DFT results

Within r2SCAN+rVV10, MoTe2 (P21/m) (remark: doubtful: it includes the strain energy of another functional's geometry) is found to have a formation energy of -0.28 eV/atom. Measurements on it find a formation enthalpy of -84 kJ/mol (powder, 298.15 K, quoted from O'Hare and Hope).
Within PET-OMat-S (machine-learned potential), trigonal Ru-Co-Ag-Al compound Ru2Co3AgAl6 (P-3m1, #164) is found to have an elastic constant C44 of 56.64 GPa and a Poisson's ratio (Hill average) of 0.326.
monoclinic SbVSe4 (P2/m, #10) was studied in PBE+D3(BJ), where its mean spacing of the layers equals 5.596 Å.
hexagonal diamond Si (P63/mmc, #194) was studied in HSEsol, where its calculated smallest direct gap equals 1.672 eV. Experimentally, Si (diamond, Fd-3m) has a smallest direct gap of 3.4 eV (approximate).
A (001) slab of baddeleyite-type TaNO (t_film = 7.7 Å) was studied in PBE0@PBE, where its calculated band gap equals 3.86 eV. Experiment gives bulk TaNO (P21/c) a band gap of 2.4 eV (powder, diffuse reflectance).
Within DFT-PBEsol, a (010) slab of orthorhombic platinum palladium silicide PtPdSi2 (Pmc21, #26) (t_film = 12.0 Å) is found to have a density of states within about 0.2 eV of the Fermi level of 0.481 states/eV per atom.
Within PET-OMat-S (machine-learned potential), a neutral Si vacancy (V_Si) in orthorhombic ordered Si0.5Ge0.5 (Imm2, #44) (germanium-rich, 32 atoms/cell) is found to have a formation energy of 2.79 eV.
A (001) slab of tetragonal lithium aluminum oxide LiAlO2 (P41212, #92) (t_film = 6.3 Å) was studied in PW91 (remark: doubtful: it includes the strain energy of another functional's geometry), where its surface energy equals 1.59 J/m2.
Within DFT-PBE, a neutral interstitial H atom (H_i) in rhombohedral yttrium oxide Y2O3 (R-3c, #167) (oxygen-rich, 30 atoms/cell) is found to have a formation energy of 2.36 eV.
OsRuB4 (Pmm2) was studied in DFT (r2SCAN), where its volume equals 9.1 Å³/atom.
Within optB86b-vdW, monoclinic ordered Ge0.25Si0.75O2 (P2/m, #10) is found to have a formation energy of -2.60 eV/atom.
monoclinic BiSbSeTe2 (P2/m, #10) was studied in PBE+D3(BJ) (remark: without LO-TO splitting), where its highest zone-center phonon frequency equals 168 cm-1.